Computed values

Task: estimate the DFT (PBEsol) result for ordered CuS0.75Se0.25 [#115].
Answer: mean density of states in a window of roughly ±0.2 eV centred on EF 0.787 states/eV per atom, polycrystalline shear modulus in the Voigt-Reuss-Hill approximation 14.32 GPa, modulus of elasticity (Hill average) 40.87 GPa, elastic constant C11 117.1 GPa, elastic constant C12 74.20 GPa and elastic constant C13 88.41 GPa

Task: estimate the DFT (r2SCAN) result for ScNiCr2O6 [#146] (uniaxially strained by -3.6% along [11-20], zero transverse strain).
Answer: net spin moment 0.30 μ_B/atom

Q: What does DFT (LDA) give for CoV [#221] (uniaxially strained by +1% along [110], zero transverse strain)?
A: The mL (most magnetic element) is 0.039 Bohr magnetons, the energy relative to the unstrained structure is 0.881 meV atom⁻¹ and the uniaxial stress σ (positive in tension) is 3.225 GPa.

Q: What does DFT (PBEsol) give for RuInO4 [P21/c]?
A: The theoretical energy band gap is 0.00 eV.

Task: estimate the MACE-MPA-0 (machine-learned potential) result for B19 VPt [Pmma] (+3.6% uniaxial strain along [100]).
Answer: average volume per atom 14.6 Å^3/atom
Measurements on unstrained VPt (P4/mmm) find a volume of 14.08 Å³/atom (diffraction).

Q: What does DFT (r2SCAN) give for Sc4Pd3Au [#6]?
A: The average volume per atom is 18.9 Å^3/atom.

Q: What does DFT (PBEsol) give for Co6IrPt [P4/mmm]?
A: The net spin moment is 1.24 μ_B/atom.

Q: What does PET-OMat-S (machine-learned potential) give for LuHBrI [#164] (P-3m1 ordering, 15% unlike pairs) (remark: doubtful: it includes the strain energy of another functional's geometry)?
A: The ΔE relative to the P-3m1 ordered structure (10% unlike pairs) is 3.022 meV atom⁻¹.

Q: What does DFT (PBEsol) give for La2FeAlO6 [#12] ((001)-plane biaxial strain: +3%)?
A: The net spin moment is 0.50 μ_B/atom.

Task: estimate the HLE16 result for pyrochlore Bi2Sn2O7 [Fd-3m] (+2% biaxial strain in the (110) plane, other dimensions held).
Answer: theoretical energy band gap 3.52 eV
Experiment gives unstrained Bi2Sn2O7 (phase not stated) an optical gap of 2.79 eV (powder, direct-transition Tauc plot, UV-vis diffuse reflectance).

Task: estimate the DFT (PBEsol) result for BaSrZn2Sn2 [#164].
Answer: average volume per atom 28.7 Å^3/atom

Task: estimate the r2SCAN0 result for Na2LaSbSe4 [#10].
Answer: theoretical min. direct gap 2.778 eV

Task: estimate the hybrid DFT (HSE06) result for Ni3CuAl2 [#156] ((11-20)-plane biaxial strain: +2.4%).
Answer: theoretical energy band gap 0.00 eV

Task: estimate the DFT (r2SCAN) result for TiVMo2N4 [#156].
Answer: calculated density 7.503 g/cm3, mean nearest-neighbour distance 2.115 angstrom, unit-cell parameter a 2.840 angstrom, unit-cell parameter c 10.98 angstrom and mean Ti-site bond distance (CN = 6) 2.120 angstrom

Task: estimate the PBEsol+DMFT result for TaNiB [#63] (4 GPa).
Answer: largest long-lived d-shell local moment in the paramagnetic state 0.060 Bohr magnetons, largest instantaneous d-shell magnetic moment 1.042 Bohr magnetons and QP mass enhancement 1.189

Q: What does DFT (r2SCAN) give for Nb3MoC4 [#139] (lattice parameters set to Zr3MoC4 values)?
A: The mean density of states in a window of roughly ±0.2 eV centred on EF is 0.490 states/eV per atom, the polycrystalline shear modulus in the Voigt-Reuss-Hill approximation is 147.0 GPa, the modulus of elasticity (Hill average) is 353.3 GPa, the elastic constant C11 is 391.0 GPa, the elastic constant C12 is 108.8 GPa and the elastic constant C13 is 95.50 GPa.

Task: estimate the DFT (PBEsol) result for SrPtBr6 [#148].
Answer: lowest q = 0 optical phonon frequency ν_opt (minus sign if imaginary) 51.40 cm⁻¹, average high-frequency dielectric constant 5.515 and isotropically averaged refractive index n(λ → ∞) 2.348

Q: What does MVS give for K2TiBr4I2 [C2/m] (at 6 GPa)?
A: The theoretical min. direct gap is 1.376 eV.

Task: estimate the DFT (LDA) result for germanium monosulfide (GeS) [#129] (remark: doubtful).
Answer: average volume per atom 18.5 Å^3/atom
When GeS (Pnma) is measured, the volume is 20.54 Å³/atom (diffraction).

Q: What does SevenNet-0 (machine-learned potential) give for FePt3Ni2 [#65]?
A: The bulk modulus is 211 GPa.

Q: What does SevenNet-l3i5 (machine-learned potential) give for Cd2SnGeAs4 [I-42m] (+4.5% shear strain between [110] and [001])?
A: The energy relative to the unstrained structure is 3.879 meV atom⁻¹ and the σ_shear is 0.982 GPa.

Q: What does MVS give for Cd4Mg3ZnS2Te6 [#8] (shear strain of +4.5% between the [010] and [100] directions)?
A: The theoretical min. direct gap is 2.235 eV.

Task: estimate the HSE06+D3 result for NbOBrI2 [#12] (2 GPa).
Answer: largest Nb–ligand distance in the first coordination shell 1.909 angstrom and volumetric strain -11.14 %

Q: What does DFT (LDA) give for W2CoAl3 [#166] ((0001) biaxial strain, ε∥ = +3%, ε⊥ = 0)?
A: The mean density of states in a window of roughly ±0.2 eV centred on EF is 0.324 states/eV per atom.

Task: estimate the DFT (PBEsol) result for Pd4In3 [#148] (+1.5% [1-100] uniaxial strain).
Answer: mean density of states in a window of roughly ±0.4 eV centred on EF 0.370 states/eV per atom, energy relative to the unstrained structure 0.894 meV atom⁻¹ and uniaxial stress σ (positive in tension) 0.980 GPa

Task: estimate the HSEsol result for vanadium ditelluride (VTe2) [#187] (lattice parameters set to MoTe2 values).
Answer: theoretical energy band gap 0.68 eV

Q: What does HSE06+D3 give for Kr [R-3m] (at 8 GPa)?
A: The theoretical min. direct gap is 9.308 eV and the enthalpy relative to the fcc phase is -0.11 meV atom⁻¹.
As measured, Kr (Fm-3m) at ambient pressure has a band gap of 11.6 eV (exciton series limit in absorption and reflection).

Task: estimate the DFT (PBEsol) result for Co4RuNi [P-6m2].
Answer: lowest q = 0 optical phonon frequency ν_opt (minus sign if imaginary) 85.58 cm⁻¹

Task: estimate the WC result for Cu7Ag2 [P-31m] (remark: doubtful).
Answer: mean density of states in a window of roughly ±0.2 eV centred on EF 0.259 states/eV per atom

Q: What does PBEsol+DMFT give for Pd8Al [#12] (lattice parameters set to Au8Al values)?
A: The largest long-lived d-shell local moment in the paramagnetic state is 0.090 Bohr magnetons, the largest instantaneous d-shell magnetic moment is 0.697 Bohr magnetons and the QP mass enhancement is 1.186.

Q: What does hybrid DFT (HSE06) give for Pt2Ni3Al5 [#12] ((001) biaxial strain, ε∥ = +3%, ε⊥ = 0)?
A: The theoretical energy band gap is 0.00 eV.

Q: What does DFT (r2SCAN) give for W5Ge3 [#140] ((001)-plane biaxial strain: -3%)?
A: The (001) out-of-plane strain is 3.511 %.